Benchmark for CoTeO3 (Pnma)

Néel temperature: calculated: r²SCAN+U 28 K | experiment: 78 K (from the magnetic susceptibility)